Simulation summary

According to r2SCAN meta-GGA, clinosafflorite (CoAs<sub>2</sub>) has an average volume per atom of 15.3 A^3/atom. In experiments on CoAs2 (P21/c), the volume is 15.42 Å³/atom (diffraction). At the optB86b-vdW level, Te<sub>3</sub>I<sub>2</sub> [No. 12] shows an average volume per atom of 38.5 A^3/atom. According to optB86b-vdW, LuBr<sub>3</sub> [No. 148] has an average volume per atom of 32.5 A^3/atom. According to r2SCAN+rVV10, Bi<sub>2</sub>O<sub>2</sub>S [No. 58] has an average volume per atom of 17.6 A^3/atom. At the r2SCAN meta-GGA level, Na<sub>4</sub>Al<sub>3</sub>Si<sub>3</sub>O<sub>12</sub>(NO<sub>3</sub>) [No. 37] shows an average volume per atom of 13.8 A^3/atom. At the r2SCAN meta-GGA level, Hf5GaSn3 [P63/mcm] shows an average volume per atom of 20.7 A^3/atom. According to r2SCAN+rVV10, Cs<sub>2</sub>HgPdCl<sub>6</sub> [No. 139] has an average volume per atom of 28.9 A^3/atom. As measured, it has a volume of 30.03 Å³/atom (diffraction). According to r2SCAN meta-GGA, KFeS2 [C2/c] has an average volume per atom of 25.0 A^3/atom. As measured, it has a volume of 24.80 Å³/atom (diffraction). According to r2SCAN meta-GGA, ZrTaRu<sub>2</sub> [No. 225] has an average volume per atom of 16.4 A^3/atom. According to r2SCANh, NaPSe<sub>2</sub> [No. 6] has an average volume per atom of 24.8 A^3/atom. According to r2SCAN+rVV10, ScGa<sub>2</sub>Cl<sub>4</sub>F [No. 123] has an average volume per atom of 24.7 A^3/atom. At the r2SCAN meta-GGA level, Pd2Bi2Sb [R3m] shows an average volume per atom of 24.7 A^3/atom.